Computed values

We ran v2-sregTM on a manganese dopant on a nickel site (MnNi) in Fe$_2$NNiZn (space group #123) (25% Mn doping) and found that its density of states within about 0.4 eV of the Fermi level is 0.665 states/eV per atom, its spin polarisation near the Fermi level is -46.09 %, its net spin moment of the cell is 21.72 μB and its largest spin moment on one atom is 3.114 μB.

When MoS$_3$Se$_3$SnW (space group #8) is calculated with HSE06+D3(BJ), the computed band gap is 0.55 eV.

We ran r²SCAN on Ga$_5$P$_4$Sb(010) (space group #8) (thickness t = 5.9 Å) and found that its ionization potential is 5.42 eV.

When a neutral Pt vacancy (next to 1 Al, 2 Ge, 4 Pt and 4 Sc) in Sc2Pt4AlGe (space group Amm2) (24-atom cell, from the pure elements) is calculated with SevenNet-0 (machine-learned potential), the formation energy is 1.50 eV.

We ran HSE on the neutral gold vacancy (VAu) (5-fold site) in Au$_3$Ga$_4$PdY$_2$ (space group #115) (30-atom supercell, elemental reference states) (remark: doubtful: it includes the strain energy of another functional's geometry) and found that its formation energy is 1.30 eV.

We ran HSEsol on Ga$_2$MoTi$_3$(110) (space group #123) (thickness t = 4.5 Å) and found that its computed band gap is 0.00 eV.

When AsCrPd(001) (space group #62) (thickness t = 3.8 Å) is calculated with GGA-PBEsol, the computed band gap is 0.00 eV.

When a lead dopant on a copper site (PbCu) in CuScSe$_2$ (space group #156) (substituted fraction x = 1/9) is calculated with LDA, the computed widest gap near the Fermi level is 0.684 eV and the computed gap between filled and empty levels is 0.000 eV.

When a (010)-oriented slab of BeS$_2$Zn (≈7-Å-thick layer, film plane {110} in the underlying cubic frame) is calculated with HSEsol, the computed band gap is 4.04 eV.

We ran r2SCAN+rVV10 on a sheet of Bi2S2Te (space group R-3m) (2 layers) and found that its ionization potential is 6.38 eV.

When a nanosheet of Al$_2$Ni$_2$Se$_5$ (space group #164) (1L) is calculated with LDA (remark: not the ground state; doubtful), the density of states within about 0.2 eV of the Fermi level is 0.396 states/eV per atom.

We ran MVS on Fe$_4$MgTi (space group #216) (remark: doubtful) and found that its density of states within about 0.4 eV of the Fermi level is 0.803 states/eV per atom, its spin polarisation near the Fermi level is -59.08 % and its largest spin moment on one atom is 2.552 μB.

When the (101) surface of CaLaCo4Ge4 (space group P4/mmm) (14.8 Å film) is calculated with GGA-PBEsol, the surface energy is 1.62 J/m².

We ran HSE on a neutral hydrogen interstitial (H$_\text{i}$) in HfIn$_2$MgO$_6$ (space group #146) (40-atom supercell, elemental reference states) (remark: doubtful: it includes the strain energy of another functional's geometry) and found that its formation energy is 1.91 eV.

We ran vdW-DF3-opt1 on neutral antisite copper on the selenium sublattice (CuSe) in Cu$_3$MoSe$_4$ (space group #215) (32-atom supercell, elemental reference states) (remark: doubtful: it includes the strain energy of another functional's geometry) and found that its formation energy is 2.78 eV.

When Co$_4$CuNi$_2$ (space group #156) is calculated with r²SCAN, the density of states within about 0.4 eV of the Fermi level is 0.827 states/eV per atom, the spin polarisation near the Fermi level is -67.35 % and the largest spin moment on one atom is 1.929 μB.

When LaNi$_{10}$Sc (space group #47) is calculated with r²SCAN, the lattice constant a is 3.932 Å, the lattice constant b is 4.817 Å and the lattice constant c is 8.394 Å.

When a molybdenum dopant on a hafnium site (MoHf) (13-fold site) in CuHf$_3$ (space group #123) (substituted fraction x = 1/24) is calculated with WC, the density of states within about 0.4 eV of the Fermi level is 0.930 states/eV per atom.

When AlBN$_2$ (space group #44) is calculated with r2SCAN+D3(BJ), the lattice constant a is 2.668 Å, the lattice constant b is 25.04 Å and the lattice constant c is 4.544 Å.

When La$_2$S$_3$Se (space group #44) is calculated with GGA-PBEsol, the mean electron effective mass is 0.44 electron masses.

We ran HSE on the neutral arsenic vacancy (VAs) in AsCaN (space group #11) (48-atom supercell, elemental reference states) and found that its formation energy is 3.30 eV.

When In$_2$Ir(110) (space group #225) (thickness t = 6.7 Å) is calculated with r²SCAN, the mean distance to the nearest neighbour is 2.708 Å, the distance between the film's outermost nuclei is 4.464 Å and the shortest distance between two atoms is 2.677 Å.

When stannite copper cadmium germanium sulfide is calculated with HSE, the computed widest gap near the Fermi level is 1.642 eV and the computed gap between filled and empty levels is 1.642 eV. In experiments on Cu2CdGeS4 (orthorhombic wurtzite-like, Pmn21), the band gap is 2.05 eV (quoted from earlier experiment).

We ran vdW-DF on a neutral Sc vacancy in Sr3Sc2Cu2O5Se2 (space group I4/mmm) (28-atom cell, from the pure elements) (remark: doubtful: it includes the strain energy of another functional's geometry) and found that its formation energy is 11.78 eV.